Task: estimate the DFT (PBEsol) result for the (100) surface of Ru3Co intermetallic (Imm2) (8.0 Å thick film).
Answer: E_vac − EF 4.58 eV

Task: estimate the hybrid DFT (HSE06) result for the (001) surface of rock-salt PbTe (Fm-3m) (12.9 Å film).
Answer: EA 3.35 eV
As measured, PbTe (Fm-3m) has an electron affinity of 4.6 eV (photoemission).

Q: What does PBE+D3(BJ) give for GaAl2 intermetallic (P-3m1) (remark: doubtful)?
A: The DOS within ~0.4 eV of EF is 0.318 states/eV per atom.

Q: What does SCAN give for Si4GeC3 (P-43m) (remark: doubtful)?
A: The DOS within ~0.4 eV of EF is 0.094 states/eV per atom.

Q: What does r2SCAN0 give for Hf on the Y site (4-fold site) in LaY2LuO6 (lanthanum yttrium lutetium oxide) (P3m1) (1 out of 6)?
A: The calculated energy separation between the highest filled and lowest empty states is 0.000 eV.

Task: estimate the DFT (PBE) result for a neutral Te vacancy in Cd2SeTe (P3m1) (36-atom cell, from the pure elements).
Answer: energy of formation 2.11 eV

Task: estimate the DFT (PBEsol) result for Ta2Mo2CN3 (P3m1).
Answer: DOS within ~0.4 eV of EF 0.315 states/eV per atom

Task: estimate the DFT (PBE) result for the (110) surface of ZnO (F-43m) (9.8 Å film).
Answer: average nearest-neighbour interatomic distance 1.952 Å, film thickness (nucleus to nucleus) 8.197 Å and minimum interatomic distance 1.879 Å

Task: estimate the PET-MAD-S 1.6 (machine-learned potential) result for the (11-20) surface of WC-type NbN (8.8 Å thick film).
Answer: E_surf 3.30 J/m²

Q: What does DFT (LDA) give for MoTiNH (R3m)?
A: The DOS within ~0.2 eV of EF is 0.466 states/eV per atom and the mean magnitude of the group velocity on the Fermi surface is 3.630 10⁵ m/s.

Task: estimate the PBE+D3 result for Sn on the Ga site in InGaO3 (indium gallium oxide) (P63/mmc) (1 out of 6) (remark: doubtful: it includes the strain energy of another functional's geometry).
Answer: energy of substitution 1.80 eV

Task: estimate the LAK result for a two-dimensional (2D) nanosheet of WMoO6 (tungsten molybdenum oxide) (Pm) (thickness of 2 layers) (remark: doubtful).
Answer: E_vac − E_VBM 7.85 eV